1. CuPt-ordered GaAlAs₂, +3.6% uniaxial strain along [0001], other dimensions held: DFT-PBEsol (remark: without LO-TO splitting) highest optical phonon frequency at Γ 342 cm⁻¹
2. PbGeS₂ in #26: GW (G₀W₀@PBE) calculated minimum direct band gap 1.512 eV
3. HfSn₂S₅Se in #156: r2SCAN+D3(BJ) reciprocal of the direction-averaged inverse hole effective mass 0.557 mₑ
4. MoP in P63/mmc: r2SCAN+rVV10 (remark: doubtful: it includes the strain energy of another functional's geometry) ΔHf -0.7 eV/atom
5. Hf₂AlTiC₄ in #47, -0.5% uniaxial strain along [100]: DFT (LDA) D(E) averaged from about 0.2 eV below to about 0.2 eV above EF 0.321 states/eV per atom, strain-induced change in total energy 0.310 meV atom⁻¹, stress along the uniaxial loading direction (positive for tension) -1.875 GPa
6. MnSb₂Se₂Te₂, free-standing 2D crystal: hybrid DFT (HSE06) total magnetic moment per atom 0.7 μB per atom
7. Al₃NPAs in #156: revTPSS (remark: doubtful: it includes the strain energy of another functional's geometry) ΔHf -0.5 eV/atom
8. CdHgS₂ in #160, +1% uniaxial strain along [11-20]: DFT-PBE frequency of the lowest Γ-point optical mode (negative values denote imaginary frequencies) 31.34 cm⁻¹
9. MnTaSe2Te2 in P-6m2: DFT (LDA) (remark: not the ground state) D(E) averaged from about 0.2 eV below to about 0.2 eV above EF 0.743 states/eV per atom, spin polarization ratio near the Fermi energy -12.57 %, maximum local spin moment 2.901 Bohr magnetons
10. α-GaN, started as wurtzite: PBE+D3(BJ) crystal density 6.031 g/cm³, mean nearest-neighbour (NN) spacing 1.954 angstrom, unit cell dimension a 3.197 angstrom, unit cell dimension c 5.209 angstrom, min. NN distance for Ga 1.954 angstrom [observed: density 6.15 g/cm³ (298 K), a = 3.188, c = 5.183 Å (wurtzite)]
11. WNI, free-standing 2D crystal: DFT-PBE mean nearest-neighbour (NN) spacing 2.329 angstrom, out-of-plane distance between the outermost atoms 2.937 angstrom, unit cell dimension a 3.293 angstrom, ⟨dNN⟩ (I site, 3-fold coordination) 2.944 angstrom
12. AlTaO4 in Cmmm: DFT-PBE reciprocal of the direction-averaged inverse hole effective mass 1.711 mₑ
13. SrTiO3 in Amm2, +1% biaxial strain in the (010) plane: DFT-PBE frequency of the lowest Γ-point optical mode (negative values denote imaginary frequencies) -114.5 cm⁻¹, average electronic part of the relative permittivity 5.843, long-wavelength index of refraction (isotropic average) 2.417 [observed: unstrained SrTiO3 (Pm-3m): electronic permittivity 6.1 (from refractive index squared); unstrained SrTiO3 (cubic, Pm-3m): refractive index 2.409 (at 589 nm, synthetic)]
14. NiSi in #59, +1.2% uniaxial strain along [010]: DFT-PBE unit cell dimension a 2.998 angstrom, cell parameter along the b axis 3.311 angstrom, unit cell dimension c 4.716 angstrom, crystal density 6.155 g/cm³, mean nearest-neighbour (NN) spacing 2.355 angstrom, shortest Si–neighbor distance in the first coordination shell 2.355 angstrom [observed: NiSi (Pmmn): a = 3.027 Å (powder XRD, on the paper's own axes); unstrained NiSi (Pnma): density 5.99 g/cm³]
15. RbO in #189: HSE06@PBE calculated minimum direct band gap 3.878 eV
16. Zr₃CN in #161, +1% biaxial strain in the (0001) plane: PET-OMat-S (machine-learned potential) strain-induced change in total energy 3.059 meV atom⁻¹, mean in-plane stress σ∥ (positive = tensile) 3.256 GPa
17. GeSc₂TeS₃ in #44, +2.4% biaxial strain in the (001) plane: DFT (LDA) unit cell dimension a 5.460 angstrom, cell parameter along the b axis 5.508 angstrom, unit cell dimension c 10.26 angstrom, crystal density 4.159 g/cm³, mean nearest-neighbour (NN) spacing 2.471 angstrom, shortest Te–neighbor distance in the first coordination shell 2.768 angstrom
18. face-centered cubic Au: r2SCAN+rVV10 elastic constant C44 30.17 GPa [observed: C44 42 GPa (cubic, single crystal, 296.5 K)]
19. Ta₂WRu₉ in #123, -0.5% biaxial strain in the (001) plane: DFT-PBEsol mean atomic volume 14 Å3/atom
20. LiAlHf₂O₆ in #25: LAK conduction-band effective mass 0.50 mₑ
21. NaLaPI in #123: PET-OMat-S (machine-learned potential) ΔHf -1.2 eV/atom
22. Ga₄Se₃S in #156, -1.5% biaxial strain in the (0001) plane: r2SCAN+rVV10 reciprocal of the direction-averaged inverse hole effective mass 0.377 mₑ
23. Pb₂ZrHfO₆ in #99: MACE-MPA-0 (machine-learned potential) mean atomic volume 15 Å3/atom
24. MnCo₄ in #166: MACE-MPA-0 (machine-learned potential) bulk elastic modulus 159 GPa
25. Be₃ZnS₂Se₂ in #139: DFT-PBE (remark: doubtful) D(E) averaged from about 0.2 eV below to about 0.2 eV above EF 0.065 states/eV per atom
26. CrOCl, sheet: DFT (LDA) conduction band minimum below the vacuum level 5.0 eV
27. TlGaBi₂ in #123, +1.6% uniaxial strain along [100], other dimensions held: DFT-PBEsol D(E) averaged from about 0.2 eV below to about 0.2 eV above EF 0.455 states/eV per atom, strain-induced change in total energy 0.960 meV atom⁻¹, stress along the uniaxial loading direction (positive for tension) 0.772 GPa
28. Co₂PdPtCu₄ in #99, +1.5% biaxial strain in the (001) plane: PW91 D(E) averaged from about 0.2 eV below to about 0.2 eV above EF 0.761 states/eV per atom, spin polarization ratio near the Fermi energy -52.42 %, maximum local spin moment 1.828 Bohr magnetons
29. In₄Al₄As₇Sb in #6, -0.5% biaxial strain in the (001) plane: DFT-PBE mean atomic volume 27 Å3/atom
30. BiIn2GaO6 in R3: vdW-DF-cx (remark: doubtful: it includes the strain energy of another functional's geometry) ΔHf -1.6 eV/atom
31. ScInN₂ in #156, -3% biaxial strain in the (0001) plane, other dimensions held: DFT-PBEsol strain-induced change in total energy 31.64 meV atom⁻¹, mean in-plane stress σ∥ (positive = tensile) -11.90 GPa
32. BaMn₂As₂ in #139, +3% biaxial strain in the (110) plane: DFT-PBEsol mean atomic volume 22 Å3/atom